DFT results

| crystal | space group | system | functional | remark | result | experiment |
|---|---|---|---|---|---|---|
| (110)-oriented BiAgMg surface | F$\bar{4}$3m, No. 216 | 16.4 Å film | r2SCAN+SOC | doubtful: it includes the strain energy of another functional's geometry | γ$_{surf}$ 0.5 J m⁻² | - |
| Fe$_3$O$_4$ | Amm2, No. 38 | calcium on the iron site (site 1 of 2), 1 in 18 | HSE06 | - | spin polarization near E$_F$ -33.01 %; net spin magnetic moment per cell 4 Bohr magnetons; largest single-site spin moment (m$_{max}$) 4.109 Bohr magnetons | - |
| (10$\bar{1}$0)-oriented Pd$_3$MnMg$_2$ surface | P$\bar{3}$m1, No. 164 | 7.6 Å film | PBEsol+DMFT | not the ground state | largest long-lived d-shell local moment in the paramagnetic state 3.925 Bohr magnetons; maximum instantaneous local moment of a d shell 3.974 Bohr magnetons | - |
| Sn$_3$Au$_8$Ba$_3$ | P$\bar{1}$, No. 2 | aluminum on the tin site (5-fold site), 1 in 6 | LDA | doubtful: it includes the strain energy of another functional's geometry | energy of substitution -0.3 eV | - |
| (110)-oriented Ca$_2$Sr$_5$ surface | C2/m, No. 12 | 10.6 Å film | r2SCAN | - | work function 2.6 eV | - |
| CoRu$_{10}$Mo | R$\bar{3}$, No. 148 | palladium on the cobalt site, 1 in 4 | HSE06 | - | energy of substitution -1.0 eV | - |
| BaNiGa3 | I4mm | (100) surface, 8.8 Å film | r2SCAN | - | mean nearest-neighbour distance 2.611 Å; distance between the top and bottom atomic planes of the slab 7.074 Å; min. internuclear distance 2.381 Å | - |
| AlIn$_5$As$_4$Sb$_2$ | P1, No. 1 | neutral missing arsenic atom (site 4 of 4), 24-atom cell, from the pure elements | r2SCAN | - | energy of formation 3.0 eV | - |
| C40 CrSi$_2$ | - | niobium on the silicon site, 1 in 18 | HSE06 | - | theoretical largest energy gap near the Fermi level 0.353 eV; theoretical HOMO-LUMO energy gap ΔE$_{HL}$ 0.000 eV | undoped CrSi2 (C40, P6222): band gap = 0.35 eV (single crystal) |
| SnGe$_{11}$ | C2, No. 5 | antimony on the germanium site (site 4 of 6), 1 in 22 | SevenNet-l3i5 (machine-learned potential) | - | energy of substitution 0.1 eV | - |
| LiMgInO3 | Imm2 | - | PBEsol | - | VRH shear modulus G 82.59 GPa; Hill Young's modulus E$_H$ 205.3 GPa; Poisson's ratio (Voigt–Reuss–Hill average) 0.243; longitudinal acoustic velocity (polycrystalline average) 6.816 km/s; transverse wave speed c$_T$ in a polycrystalline solid 3.970 km/s | - |
| Y2ZnSn | P21/m | (010) surface, 4.2 Å film | r2SCAN | - | electronic DOS in a window of about ±0.2 eV centered on the Fermi energy 1.320 states/eV per atom | - |
| WV$_3$Zr$_2$ | R$\bar{3}$m, No. 166 | niobium on the zirconium site, 25% Nb | r2SCAN+D3(BJ)-ATM | - | electronic DOS in a window of about ±0.4 eV centered on the Fermi energy 1.273 states/eV per atom | - |
| YSI | - | selenium on the sulfur site in a sheet, 1 in 12 | r2SCAN | - | EA 3.7 eV | - |
| ScK$_3$H$_5$F | P1, No. 1 | - | PET-MAD-S 1.6 (machine-learned potential) | doubtful: the cell and its end members may not have kept one structure | excess enthalpy over a mechanical mixture of C2/m K$_3$ScF$_6$ and C2/m K$_3$ScH$_6$ -4.082 meV/atom | - |
| Al$_5$Ni$_2$Co$_2$Ir | P4mm, No. 99 | neutral iridium on the nickel site (next to 8 Al, 1 Co, 1 Ir and 4 Ni), 40-atom cell, from the pure elements | PET-OMat-S (machine-learned potential) | - | energy of formation -0.5 eV | - |
| Al$_5$Ga$_3$N$_7$As | Cm, No. 8 | neutral missing gallium atom (site 1 of 3), 32-atom cell | LDA | - | electronic DOS in a window of about ±0.4 eV centered on the Fermi energy 0.058 states/eV per atom | - |
| (001)-oriented ZnSi$_2$O$_5$ surface | Cmcm, No. 63 | 14.6 Å film | HSE06 | - | theoretical band gap E$_g$ 5.0 eV | - |
| Zn$_3$Hg$_3$S$_4$Se$_2$ | Cm, No. 8 | neutral missing selenium atom (next to 4 Hg), 36-atom cell | HSE06 | - | theoretical largest energy gap near the Fermi level 2.042 eV; theoretical HOMO-LUMO energy gap ΔE$_{HL}$ 2.042 eV | - |
| Sn2Ge3 | C2 | Si substituting for Sn (next to 2 Ge and 2 Sn), 1 in 12 | r2SCAN+rVV10 | doubtful: it includes the strain energy of another functional's geometry | energy of substitution 0.2 eV | - |
| orthorhombic CuGeO$_3$ | - | bismuth on the copper site, 1 in 6 | rVV10 | not the ground state | theoretical HOMO-LUMO energy gap ΔE$_{HL}$ 0.000 eV | - |
| NbTi$_5$C$_3$ | C2/m, No. 12 | hafnium on the titanium site (site 2 of 4), 1 in 20 | PBEsol | - | energy of substitution 0.2 eV | - |
| InZnSr$_6$ | C2/m, No. 12 | hafnium on the strontium site (12-fold site), 1 in 24 | r2SCAN | - | electronic DOS in a window of about ±0.4 eV centered on the Fermi energy 0.954 states/eV per atom | - |
| hexagonal MnCoGe | P63/mmc | - | PBEsol | - | electronic DOS in a window of about ±0.4 eV centered on the Fermi energy 0.785 states/eV per atom; spin polarization near E$_F$ -11.90 %; largest single-site spin moment (m$_{max}$) 2.497 Bohr magnetons | ordered moment = 2.4 μB (hexagonal Ni2In-type, for Mn, NMR) |